Calculations on Zn3CuO4 (Pm-3m) with vdW-DF-C09 yield a volume of 9.6 Å³/atom.
With optB86b-vdW, we obtain for NbW3 (Immm) (at 2 GPa) a volume of 16.2 Å³/atom.
In experiments on Li3Sb (Fm-3m), the volume is 17.75 Å³/atom (diffraction). Calculations on Li3Sb (Fm-3m) with optPBE-vdW yield a volume of 17.7 Å³/atom.
Calculations on BaSrF2 (No. 166) with r2SCAN meta-GGA yield a volume of 28.3 Å³/atom.
With DFT (PBEsol), we obtain for BaCa2PSb (P4mm) a volume of 36.8 Å³/atom.
Calculations on Ir2Zn3 (P-3m1) with PET-OMat-S (machine-learned potential) yield a volume of 16.2 Å³/atom.
Calculations on CuAu-ordered InGaP2 (P-4m2) (1 + 1 superlattice) with DFT (PBEsol) yield a volume of 22.6 Å³/atom.
Calculations on GaB2P3 (P3m1) (-1.6% biaxial strain in the (0001) plane) with HSE06 hybrid DFT yield a volume of 13.8 Å³/atom.
With DFT (PBEsol), we obtain for WMo (No. 131) a volume of 15.8 Å³/atom.
Calculations on In2Al3Sb4As (R3m) with PET-OMAD-S (machine-learned potential) yield a volume of 29.9 Å³/atom.
Calculations on Ag2HgSiSe3Te (Cm) (+1.5% biaxial strain in the (001) plane) with r2SCAN meta-GGA yield a volume of 27.4 Å³/atom.
With PET-OMat-S (machine-learned potential), we obtain for Al4P2AsSb (R3m) (at 8 GPa) a volume of 21.4 Å³/atom.